DFT results

trigonal Ba2CrMnO6 (No. 164); PET-OMat-S (machine-learned potential); lowest optical phonon at the zone centre (negative if imaginary) -30.67 cm⁻¹
L10 NiFe (No. 123), relaxed from Cmmm; GGA-PBEsol; volume 10.8 Å³ per atom [experiment: volume 11.49 Å³/atom (diffraction)]
NaLiTaNbO6 (R3); RPBE; calculated smallest direct gap 3.177 eV
GaN (gallium(III) nitride), +1% equibiaxial strain in (0001), other strain components zero; GGA-PBE; mean electronic relative permittivity 5.876; long-wavelength refractive index (mean over directions) 2.424 [experiment: unstrained GaN (P63mc): electronic permittivity 5.3, refractive index 2.5 (298 K)]
Sn2ZrS6, sheet, on the lattice of Sn2GeS6; GGA-PBE; ionization potential 6.67 eV
orthorhombic GaAlO3 (No. 31), +1% equibiaxial strain in (001), other strain components zero; GGA-PBE (remark: doubtful); hole mass (harmonic mean over directions) 2.850 m_e
α-cristobalite SiO2 (P41212), +2.4% uniaxial strain along [100]; BKS (force field); volume 13.4 Å³ per atom [experiment: unstrained SiO2 (P41212): volume 14.36 Å³/atom (301 K, diffraction)]
rhombohedral CdZn3O4 (No. 160); GGA-PBEsol; volume 12.8 Å³ per atom